Calculated properties

* MgHfZr4N6 (P-3m1): r²SCAN mean atomic volume 11.8 A^3/atom
* GeV2MoO10 (P-1): r²SCAN+U mean atomic volume 14.7 A^3/atom
* Cu2Mn2Mo3O12 (copper manganese molybdenum oxide) (P2_12_12_1): r²SCAN+U mean atomic volume 13.3 A^3/atom
* Tl2Al(BO3)3 (C2/c): r²SCAN+rVV10 mean atomic volume 10.0 A^3/atom
* TmCuO2 (Pnnm): r²SCAN mean atomic volume 12.6 A^3/atom
* TlCuZn10S12 (thallium copper zinc sulfide) (Cm): r²SCANh mean atomic volume 20.0 A^3/atom
* NaSiBO4 (Cc): r²SCAN mean atomic volume 10.3 A^3/atom [experiment: NaSiBO4 (P63): volume = 10.25 Å³/atom (diffraction)]
* Sr8Sn8HF31 (P1): r²SCAN+rVV10 mean atomic volume 15.8 A^3/atom
* K3BiS4 (potassium bismuth sulfide) (I-43m): r²SCAN+rVV10 mean atomic volume 28.2 A^3/atom
* Ba2C3 (barium carbide) (C2/m): r²SCAN+rVV10 mean atomic volume 20.4 A^3/atom
* intermetallic Pd3Zn (Pm-3m): r²SCAN mean atomic volume 14.5 A^3/atom
* Ba35ZnO36 (P1): r²SCAN0 mean atomic volume 20.2 A^3/atom
* intermetallic SmCoAl (Pnma): r²SCAN mean atomic volume 18.6 A^3/atom
* PtSbAs (Pca2_1): r²SCAN+rVV10 mean atomic volume 20.2 A^3/atom
* Bi2Mg7O10 (bismuth magnesium oxide) (P2_1): r²SCAN+U mean atomic volume 11.4 A^3/atom
* La2Sn3N6 (C2/m): r²SCAN mean atomic volume 15.1 A^3/atom
* Ti8Si16O47S (P1): r²SCANh mean atomic volume 11.7 A^3/atom
* Rb2As2P (Fmmm): r²SCAN+rVV10 mean atomic volume 33.5 A^3/atom
* Zn16Ge15BiSb31Te (P1): HSEsol mean atomic volume 28.3 A^3/atom
* Sr2Ag2SeSF2 (P4mm): HSE06 mean atomic volume 19.7 A^3/atom
* KTi12Sn2Bi4Sb8 (P6/mmm): r²SCAN+rVV10 mean atomic volume 24.1 A^3/atom
* Sc6Ge2CSe3 (C2/m): r²SCAN mean atomic volume 19.5 A^3/atom
* intermetallic RbSn (I4_1/acd): HSE06 mean atomic volume 42.8 A^3/atom [experiment: volume = 41.50 Å³/atom (295 K, diffraction)]
* BaSc4Ru2Sb (Cmcm), no spin: r²SCAN+rVV10 mean atomic volume 23.8 A^3/atom